* BeAu2GeSe4 in Ama2: DFT-PBEsol D_calc 7.188 g/cm^3, average nearest-neighbor distance 2.330 Å, a-axis length 8.437 Å, lattice parameter b 8.070 Å, lattice parameter c 10.74 Å, average of the 4 shortest interatomic distances from the Au site 2.562 Å
* Ti4S4Se3Te in P3m1: r2SCAN+D3(BJ) D_calc 4.510 g/cm^3, average nearest-neighbor distance 2.487 Å, a-axis length 3.489 Å, lattice parameter c 23.90 Å, average of the 6 shortest interatomic distances from the Ti site 2.510 Å
* Cd2Be4Se3S3 in P1: DFT-r2SCAN D_calc 4.351 g/cm^3, average nearest-neighbor distance 2.226 Å, a-axis length 6.387 Å, lattice parameter b 6.544 Å, lattice parameter c 6.551 Å, average of the 4 shortest interatomic distances from the Be site 2.200 Å
* RbBrF in I4/mmm: DFT-HSE06 D_calc 3.696 g/cm^3, average nearest-neighbor distance 2.542 Å, a-axis length 4.088 Å, lattice parameter c 19.83 Å, average of the 2 shortest interatomic distances from the Br site 2.427 Å
* TaSi3C4 in Amm2: DFT-r2SCAN D_calc 5.713 g/cm^3, average nearest-neighbor distance 1.920 Å, a-axis length 3.147 Å, lattice parameter b 6.411 Å, lattice parameter c 9.026 Å, average of the 4 shortest interatomic distances from the Ta site 2.050 Å
* intermetallic Y2Pt4In3 in P-3m1: DFT-r2SCAN D_calc 11.71 g/cm^3, average nearest-neighbor distance 2.768 Å, a-axis length 4.660 Å, lattice parameter c 9.818 Å, average distance from the Pt site to the atoms in its nearest-neighbour shell 3.091 Å
* intermetallic PtNi8CuSn2 in P3m1: DFT-r2SCAN D_calc 10.74 g/cm^3, average nearest-neighbor distance 2.485 Å, a-axis length 4.119 Å, lattice parameter c 10.16 Å, average of the 8 shortest interatomic distances from the Pt site 2.514 Å
* intermetallic Hf2CrRh in P4/mmm: DFT-PBEsol D_calc 13.06 g/cm^3, average nearest-neighbor distance 2.752 Å, a-axis length 3.185 Å, lattice parameter c 6.414 Å, average of the 14 shortest interatomic distances from the Hf site 2.948 Å
* intermetallic MnFe3Pd in I4mm: DFT-PBEsol D_calc 8.935 g/cm^3, average nearest-neighbor distance 2.476 Å, a-axis length 2.847 Å, lattice parameter c 15.09 Å, average of the 14 shortest interatomic distances from the Pd site 2.751 Å
* Li2Se2SbPS2 in Pm: DFT-PBEsol D_calc 3.911 g/cm^3, average nearest-neighbor distance 2.424 Å, a-axis length 3.942 Å, lattice parameter b 3.768 Å, lattice parameter c 33.37 Å, lattice angle β of the conventional cell 92.61 degrees
* Mn2PdAl3 in P4/mmm, spins alternating (100) planes: DFT-PBEsol D_calc 6.344 g/cm^3, average nearest-neighbor distance 2.550 Å
* CsSmO2 (cesium samarium oxide) in R-3m: DFT-PBEsol D_calc 6.930 g/cm^3, average nearest-neighbor distance 2.536 Å, a-axis length 3.594 Å, lattice parameter c 20.26 Å, average of the 6 shortest interatomic distances from the Cs site 3.062 Å
* Ba2Zn2PBiO in Cm: DFT-HSE06 D_calc 6.395 g/cm^3, average nearest-neighbor distance 2.443 Å, a-axis length 12.51 Å, lattice parameter b 4.231 Å, lattice parameter c 7.702 Å, lattice angle β of the conventional cell 122.6 degrees
* Cu3VSe4 (copper vanadium selenide) in P-43m, started as P-43m: DFT-r2SCAN D_calc 5.313 g/cm^3, average nearest-neighbor distance 2.366 Å, a-axis length 5.585 Å, minimum Cu–neighbor distance d_min 2.396 Å; vs measured: a = 5.571 Å (295 K, combined Rietveld refinement of X-ray and neutron powder diffraction)
* beta-CoGa, +1.2% uniaxial strain along [001]: DFT-r2SCAN D_calc 9.262 g/cm^3, average nearest-neighbor distance 2.465 Å, d_min(Co–first shell) 2.465 Å, maximum first-shell bond length around cobalt 2.465 Å, mean ε_trans -0.466 %
* intermetallic La4Co3Zn in Pmm2: DFT-PBEsol D_calc 7.473 g/cm^3, average nearest-neighbor distance 2.506 Å, a-axis length 4.346 Å, lattice parameter b 4.552 Å, lattice parameter c 8.960 Å, average of the 9 shortest interatomic distances from the Co site 2.910 Å
* Mo3Rh in Pm-3n: DFT-r2SCAN D_calc 10.63 g/cm^3, average nearest-neighbor distance 2.554 Å, a-axis length 4.961 Å, average of the 12 shortest interatomic distances from the Rh site 2.773 Å
* cubic K3ScF6 in Fm-3m: DFT-HSE06 D_calc 2.492 g/cm^3, average nearest-neighbor distance 2.300 Å, a-axis length 9.030 Å, average distance from the K site to the atoms in its nearest-neighbour shell 3.062 Å
* Li3Y3Pd2PtSi3 in Cc: DFT-PBEsol D_calc 6.651 g/cm^3, average nearest-neighbor distance 2.741 Å, a-axis length 7.814 Å, lattice parameter b 13.53 Å, lattice parameter c 7.812 Å, lattice angle β of the conventional cell 109.4 degrees
* intermetallic CoAu2Ga2 in P3m1: DFT-PBEsol (remark: doubtful) D_calc 12.13 g/cm^3
* Na2TaVS4 (sodium tantalum vanadium sulfide) in P-6: DFT-HSE06 D_calc 5.002 g/cm^3, average nearest-neighbor distance 2.506 Å, a-axis length 5.758 Å, lattice parameter c 14.09 Å
* intermetallic Sc4FePd in P4/mmm: DFT-PBEsol D_calc 4.973 g/cm^3, average nearest-neighbor distance 2.724 Å, a-axis length 3.151 Å, lattice parameter c 11.51 Å, average of the 8 shortest interatomic distances from the Pd site 2.785 Å
* ZrTe2 (zirconium telluride) in P63/mmc: r2SCAN+D3(BJ) D_calc 6.117 g/cm^3, average nearest-neighbor distance 2.921 Å, a-axis length 3.925 Å, lattice parameter c 14.10 Å, minimum Zr–neighbor distance d_min 2.921 Å; vs measured: ZrTe2 (P-3m1): density = 6.38 g/cm³
* SrSi2-type BaSi2, +1.5% biaxial strain in the (001) plane: DFT-r2SCAN D_calc 4.129 g/cm^3, average nearest-neighbor distance 2.767 Å, d_min(Si–first shell) 2.460 Å, maximum first-shell bond length around silicon 2.474 Å, lattice strain Δd/d0 of the (001) planes -1.156 %; vs measured: unstrained BaSi2 (orthorhombic BaSi2 type, Pnma): density = 3.68 g/cm³
* LiAlO2 (lithium aluminum oxide) in Cm: DFT-HSE06 D_calc 2.385 g/cm^3, average nearest-neighbor distance 1.771 Å, a-axis length 8.664 Å, lattice parameter b 6.034 Å, lattice parameter c 7.184 Å, lattice angle β of the conventional cell 102.2 degrees; vs measured: LiAlO2 (γ, P41212): density = 2.56 g/cm³ (theoretical density)
* In6GaSb7 (indium gallium antimonide) in R3: DFT-r2SCAN D_calc 5.582 g/cm^3, average nearest-neighbor distance 2.774 Å, a-axis length 12.15 Å, lattice parameter c 11.25 Å, average of the 4 shortest interatomic distances from the Sb site 2.813 Å
* intermetallic BaCo3Cu2 in P6/mmm: DFT-r2SCAN D_calc 7.633 g/cm^3, average nearest-neighbor distance 2.634 Å, a-axis length 5.129 Å, lattice parameter c 4.212 Å, average of the 8 shortest interatomic distances from the Co site 2.570 Å
* Y2AsBi in P4/mmm: DFT-r2SCAN D_calc 6.795 g/cm^3, average nearest-neighbor distance 3.043 Å, a-axis length 4.304 Å, lattice parameter c 6.091 Å, average of the 6 shortest interatomic distances from the Bi site 3.044 Å
* YGaN2 (yttrium gallium nitride) in P3m1: DFT-r2SCAN D_calc 5.247 g/cm^3, average nearest-neighbor distance 2.048 Å, a-axis length 3.491 Å, lattice parameter c 11.20 Å, average of the 4 shortest interatomic distances from the Y site 2.211 Å
* Sc4AgHg2In in R-3m: DFT-r2SCAN D_calc 7.798 g/cm^3, average nearest-neighbor distance 2.967 Å, a-axis length 4.941 Å, lattice parameter c 24.28 Å, average of the 14 shortest interatomic distances from the Hg site 3.230 Å
* NiPt3Si8 (nickel platinum silicide) in Pm-3m, +2.4% biaxial strain in the (110) plane: DFT-r2SCAN D_calc 7.728 g/cm^3, average nearest-neighbor distance 2.416 Å, d_min(Ni–first shell) 2.387 Å, maximum first-shell bond length around nickel 2.397 Å, lattice strain Δd/d0 of the (110) planes -2.813 %
* Cd2Hg6S5Te3 in P3m1: DFT-r2SCAN D_calc 6.968 g/cm^3, average nearest-neighbor distance 2.625 Å, a-axis length 4.360 Å, lattice parameter c 28.53 Å, average of the 4 shortest interatomic distances from the Hg site 2.685 Å